First-principles data

PBEsol run on ordered Ga0.5Al0.5N (P3m1), under biaxial strain of +2% in the (0001) plane finished: energy relative to the unstrained structure = 11.44 meV/atom, mean in-plane stress σ∥ (positive = tensile) = 8.259 GPa
PBE run on LiRu3Si2 (P6/mmm) finished: near-Fermi-level density of states (DOS, window half-width ≈ 0.2 eV) = 1.047 states/eV per atom, spin polarization near EF = 4.91 %, maximum local spin moment = 0.361 μB
r2SCAN run on Be2Zn3S4Se (R3m), +0.8% uniaxial strain along [11-20] finished: electron effective mass m* = 0.43 mₑ
r2SCAN run on HfAu2 (I4/mmm), P = 8 GPa finished: lowest Γ-point phonon frequency excluding acoustic modes (imaginary reported as negative) = 107.1 1/cm
PBE+D3(BJ) run on Al2SeS (P-6m2), +4.5% biaxial strain in the (0001) plane, other dimensions held (remark: doubtful) finished: electron effective mass m* = 0.69 mₑ
rev-vdW-DF2 run on PbSnI4 (R-3m), under biaxial strain of +1% in the (0001) plane finished: volume per atom = 42.1 Å^3/atom
PBE run on ordered InP0.8Sb0.1As0.1 (Pm) finished: formation enthalpy = -0.20 eV atom⁻¹
PW91 run on VF2 (P42/mnm), under biaxial strain of +1% in the (001) plane finished: volume per atom = 12.9 Å^3/atom [observed: unstrained VF2 (P42/mnm): volume = 12.44 Å³/atom (diffraction)]
PBEsol run on Mg6LuSc (P-6m2) finished: formation enthalpy = -0.02 eV atom⁻¹
GFN1-xTB (tight binding) run on GeSi2N4 (P21/m) finished: hole conductivity effective mass (directional harmonic mean) = 2.071 mₑ
r2SCAN run on CoPb3S4 (Cmmm) (remark: not the ground state) finished: near-Fermi-level density of states (DOS, window half-width ≈ 0.2 eV) = 0.177 states/eV per atom, spin polarization near EF = -67.74 %, maximum local spin moment = 2.390 μB
PBE run on Ge2Sb2S2Te3 (Cm), P = 4 GPa finished: volume per atom = 26.5 Å^3/atom
PBE run on LiScFe2O4 (P4/mmm), P = 4 GPa finished: total magnetic moment per atom = 0.67 μB/atom
PET-MAD-S 1.6+D3(BJ) (machine-learned potential) run on YScGaN3 (Pmmm) finished: formation enthalpy = -1.42 eV atom⁻¹
LDA run on WMo2ReSe8 (P-6m2), under biaxial strain of +2% in the (0001) plane finished: total magnetic moment per atom = 0.03 μB/atom
MACE-MPA-0+D3(BJ) (machine-learned potential) run on CsCdAs3O6 (R3) finished: volume per atom = 20.3 Å^3/atom
r2SCAN run on hexagonal Mo5Si3, -3% uniaxial deformation along [0001], cell otherwise fixed finished: mean nearest-neighbor separation = 2.491 Å, minimum distance from Mo to its nearest neighbors = 2.446 Å, longest center-to-vertex distance in the Mo coordination polyhedron = 3.069 Å
GFN1-xTB (tight binding) run on zinc-blende Si0.5Ge0.5, under biaxial strain of +1.5% in the (001) plane (remark: doubtful: the gap is so narrow that the bands may be inverted) finished: hole conductivity effective mass (directional harmonic mean) = 0.203 mₑ
PET-OMAD-S (machine-learned potential) run on Na4Au2SbAs (Amm2), -0.75% biaxial strain in the (100) plane finished: energy relative to the unstrained structure = 0.483 meV/atom, mean in-plane stress σ∥ (positive = tensile) = -0.441 GPa
PBEsol run on CuPt-ordered GaP0.5As0.5, (11-20) in-plane biaxial strain of +1.5%, no out-of-plane cell relaxation finished: energy relative to the unstrained structure = 5.483 meV/atom, mean in-plane stress σ∥ (positive = tensile) = 2.654 GPa
LDA run on LaTaO4 (Pmn21) (remark: doubtful) finished: hole conductivity effective mass (directional harmonic mean) = 1.387 mₑ
PBE run on cubic PbHfO3 (Pm-3m) finished: volume per atom = 14.3 Å^3/atom [observed: PbHfO3 (Pbam): volume = 14.12 Å³/atom (diffraction)]
PET-OMAD-S+D3(BJ) (machine-learned potential) run on O1-NiO2 (P-3m1), under biaxial strain of -0.75% in the (0001) plane finished: energy relative to the unstrained structure = 1.399 meV/atom, mean in-plane stress σ∥ (positive = tensile) = -3.117 GPa
PBE run on ZrTiO4 (I-4m2) finished: lowest Γ-point phonon frequency excluding acoustic modes (imaginary reported as negative) = -168.3 1/cm, mean clamped-ion dielectric constant = 5.591